Simulation summary

B2 LaMg | PET-OMAD-S (machine-learned potential) | cell volume per atom: 30 Å³/atom [experimental value: volume = 31.29 Å³/atom (diffraction)]